Simulation summary

Sc6TeS4 (C2/m) by HSE06 → enthalpy of formation -1.7 eV atom⁻¹
Al2Ga2As3Sb (R3m) by MS-B86bl → enthalpy of formation -0.3 eV atom⁻¹
intermetallic CrIr4 (I4/m) by rMS-RPBEl (remark: doubtful: it includes the strain energy of another functional's geometry) → enthalpy of formation -0.1 eV atom⁻¹
intermetallic Mn5Fe (Amm2) by r²SCAN → enthalpy of formation 0.5 eV atom⁻¹
CuNiPdY3Si3 (P-6) by AM05 (remark: doubtful: it includes the strain energy of another functional's geometry) → enthalpy of formation -0.8 eV atom⁻¹
intermetallic W5Ta (P4/mmm) by RPA@r2SCAN → enthalpy of formation -0.1 eV atom⁻¹
intermetallic Mn2CuGa (P4/mmm) by PET-OMat-S (machine-learned potential) → enthalpy of formation 0.0 eV atom⁻¹
magnesium cadmium mercury telluride MgCd2HgTe4 (P3m1), P3m1 order with 10% unlike pairs by LDA → enthalpy of formation -0.4 eV atom⁻¹
calcium rhodium nitride CaRhN (P4_2/mmc) by HSE06 (remark: doubtful: it includes the strain energy of another functional's geometry) → enthalpy of formation -0.7 eV atom⁻¹
Sb2STe2 (Cm) by LDA → enthalpy of formation -0.2 eV atom⁻¹
BiSnCu8Ba4As6 (I-42m) by PET-OMat-S (machine-learned potential) → enthalpy of formation -0.5 eV atom⁻¹
C8H7NO2 (P2_1) by rVV10 → enthalpy of formation -0.3 eV atom⁻¹
strontium palladium arsenide SrPdAs (P-6m2) by PET-MAD-S 1.6 (machine-learned potential) → enthalpy of formation -1.1 eV atom⁻¹
iron cobalt aluminum carbide Fe2CoAlC (P4/mmm) by r²SCAN (remark: doubtful) → enthalpy of formation -0.1 eV atom⁻¹
Cd3BeSeTe3 (Amm2) by MACE-MPA-0+D3(BJ) (machine-learned potential) → enthalpy of formation -0.4 eV atom⁻¹
lanthanum aluminum silicide LaAlSi2 (P-3m1) by PBEsol → enthalpy of formation -0.5 eV atom⁻¹
MnFePt3Ni3 (C2/m) by r2SCAN-L (remark: doubtful: it includes the strain energy of another functional's geometry) → enthalpy of formation -0.2 eV atom⁻¹
sodium gallium germanide Na4Ga3Ge (Pmm2) by r²SCAN (remark: doubtful: it relaxed to a cell whose proportions differ from the given one's by over 8%) → enthalpy of formation -0.1 eV atom⁻¹
intermetallic Ti5Ru3 (P4/mmm) by TM (remark: doubtful: it includes the strain energy of another functional's geometry) → enthalpy of formation -0.6 eV atom⁻¹
Al3GaPSb3 (R3m) by PET-OMAD-S (machine-learned potential) → enthalpy of formation -0.1 eV atom⁻¹
Mg3Y2Co2 (C2/m) by mBEEF (remark: doubtful: it includes the strain energy of another functional's geometry) → enthalpy of formation -0.1 eV atom⁻¹
C9H10N2 (P2_1) by optB88-vdW (remark: doubtful: it includes the strain energy of another functional's geometry) → enthalpy of formation -0.1 eV atom⁻¹
barium gold indium silicide Ba2Au4InSi3 (P-4m2) by PET-OMat-S (machine-learned potential) → enthalpy of formation -0.5 eV atom⁻¹
lutetium gold telluride LuAuTe2 (R-3m) by PBEsol → enthalpy of formation -0.6 eV atom⁻¹
Sc2Cu2YTe2O4 (I4/mmm) by SevenNet-l3i5 (machine-learned potential) (remark: doubtful: it includes the strain energy of another functional's geometry) → enthalpy of formation -2.2 eV atom⁻¹
AlIn4PAs4 (Imm2) by PBEsol → enthalpy of formation -0.2 eV atom⁻¹
AuFe4GeC2 (P-6m2) by PBEsol → enthalpy of formation 0.0 eV atom⁻¹
NbCo3Ni2 (P4/mmm) by MACE-MPA-0 (machine-learned potential) → enthalpy of formation 0.1 eV atom⁻¹
Ca2Nb2O7 (P21) by r2SCAN+D3(BJ)-ATM → enthalpy of formation -3.2 eV atom⁻¹; vs observed: formation enthalpy -3346 kJ/mol, or -3.153 eV/atom (298.15 K)
hafnium ruthenium tin germanide Hf4Ru8SnGe3 (Pm-3m) by PBEsol → enthalpy of formation -0.7 eV atom⁻¹
BaRhSbO6 (P-31c) by vdW-DF-C09 (remark: doubtful: it includes the strain energy of another functional's geometry) → enthalpy of formation -1.6 eV atom⁻¹
C8H21NO4S (P-1) by vdW-DF (remark: doubtful: it includes the strain energy of another functional's geometry) → enthalpy of formation -0.4 eV atom⁻¹